{"formula": "MgO6Sc2V", "sg": "P1, #1", "xc": "DFT-HSE06", "computed E_g (direct) [eV]": 3.06}
{"formula": "Ba2O8Zr3", "sg": "C2/m, #12", "xc": "DFT-HSE06", "computed E_g (direct) [eV]": 5.69, "computed E_g^SOC [eV]": 5.46}
{"formula": "Ge3O9TaTl", "sg": "P-6c2, #188", "xc": "DFT-HSE06", "computed E_g (direct) [eV]": 5.36, "computed E_g^SOC [eV]": 5.25, "computed smallest direct gap including spin–orbit coupling (SOC) [eV]": 5.28}
{"formula": "NH4LaCl4", "sg": "I41/a", "xc": "DFT-HSE06", "computed E_g (direct) [eV]": 5.67, "computed E_g^SOC [eV]": 5.59}
{"formula": "ilmenite-type GeMgO3", "sg": "R-3, #148", "xc": "DFT-HSE06", "computed E_g (direct) [eV]": 6.08, "computed E_g^SOC [eV]": 5.94, "observed": "GeMgO3 (Pbca): optical gap 5.68 eV (polycrystal, 295 K, diffuse reflectance)"}
{"formula": "BCaErO4", "sg": "Pnma, #62", "xc": "DFT-HSE06", "remark": "4f levels left out", "computed E_g (direct) [eV]": 6.09}
{"formula": "wurtzite InSb", "sg": "P63mc, #186", "xc": "r2SCAN+rVV10", "computed E_g (direct) [eV]": 0.13, "computed E_g^SOC [eV]": 0.00, "observed": "InSb (ZnS type, F-43m): band gap 0.17 eV (298 K); InSb (cubic, F-43m): band gap 0.18 eV (300 K)"}
{"formula": "Ca2AsBr", "sg": "C2/c", "xc": "DFT-HSE06", "computed E_g (direct) [eV]": 2.09, "computed E_g^SOC [eV]": 2.06}
{"formula": "AlBiPd2Zr2", "sg": "I-42d, #122", "xc": "DFT-HSE06", "computed E_g (direct) [eV]": 0.70, "computed E_g^SOC [eV]": 0.67, "computed smallest direct gap including spin–orbit coupling (SOC) [eV]": 0.67}
{"formula": "CaGe3S4", "sg": "Pm, #6", "xc": "DFT-HSE06", "computed E_g (direct) [eV]": 1.13, "computed E_g^SOC [eV]": 1.09}
{"formula": "I4NbOTl", "sg": "C2, #5", "xc": "DFT-HSE06", "computed E_g (direct) [eV]": 1.26, "computed E_g^SOC [eV]": 0.78, "computed smallest direct gap including spin–orbit coupling (SOC) [eV]": 1.08}
{"formula": "PbIn2PuO8", "sg": "Cmmm", "xc": "DFT-HSE06", "computed E_g (direct) [eV]": 2.04}